Within PET-MAD-S 1.6 (machine-learned potential), kotulskite (PdTe) (P63/mmc) is found to have a volume of 21.9 Å³/atom. Experimentally, PdTe (P63/mmc) has a volume of 21.17 Å³/atom (diffraction).
Within r2SCAN+rVV10, a neutral vacant Ni site (Va_Ni) (12-fold site) in MgNi3 (P-4m2) (24-atom supercell, Mg-rich conditions) is found to have a formation energy of 1.21 eV.
Sc3CoCu2(010) surface (Cmmm) (t_film = 13.4 Å) was studied in HSE12s, where its work function equals 3.66 eV.
The neutral Pd self-interstitial (Pd_i) in TiPd5Si (P4/mmm) (28-atom supercell) was studied in TASK, where its density of states within about 0.4 eV of the Fermi level equals 0.290 states/eV per atom.
Substitutional Y on the Mo site (Y_Mo) in D019 MoIr3 (1 in every 6 substituted) was studied in DFT (LDA), where its density of states within about 0.4 eV of the Fermi level equals 0.561 states/eV per atom.
Within DFT-r2SCAN, substitutional Zn on the Al site (Zn_Al) (next to 3 P and 1 Sb) in ordered Ga0.75Al0.25P0.75Sb0.25 (P3m1) (1 in every 6 substituted) is found to have a substitution energy of 0.28 eV.
Within DFT-r2SCAN, Co2Pt3Cu(101) surface (P4/mmm) (t_film = 7.8 Å) is found to have a net magnetic moment of 0.88 μB/atom.
Within vdW-DF3-opt2, HfZrSe2Te2 (P3m1) (remark: doubtful) is found to have a density of states within about 0.4 eV of the Fermi level of 0.284 states/eV per atom.
The (110) surface of Nb2WCrC2 (P4mm) (11.1 Å film) was studied in DFT (LDA), where its work function equals 4.76 eV.
Rb2Ni3S4(110) surface (Fmmm) (t_film = 5.0 Å) was studied in r2SCAN+rVV10 (remark: doubtful: it includes the strain energy of another functional's geometry), where its surface energy equals 0.92 J/m2.
Within PET-OMat-S (machine-learned potential), MgHfZn2 (Fm-3m) is found to have a volume of 17.6 Å³/atom.
A neutral vacant vanadium site (Va_V) (site 1 of 4) in V15Rh (Pm-3m) (32-atom supercell) was studied in MS-B86bl, where its density of states within about 0.4 eV of the Fermi level equals 1.287 states/eV per atom.
The (11-20) surface plane of Rb2HfF6 (rubidium hexafluorohafnate) (P-3m1) (t_film = 6.1 Å) was studied in DFT (LDA) (remark: doubtful: it includes the strain energy of another functional's geometry), where its surface energy equals 0.39 J/m2.
Within r2SCAN+D3(BJ), substitutional H on the O site (H_O) (site 1 of 3) in moganite (silica) (1 in every 24 substituted) is found to have a net spin moment of the cell of 1 μB and a largest spin moment on one atom of 0.139 μB.
Within DFT-HSE06, Hf5ZrFeSn2 (Amm2) is found to have a theoretical band gap of 0.00 eV.
Within DFT-r2SCAN, Hg substituting for Ga (next to 1 Ga and 3 Ir) in Sc3IrGa3 (C2/m) (1 in 18) is found to have a substitution energy of 1.30 eV.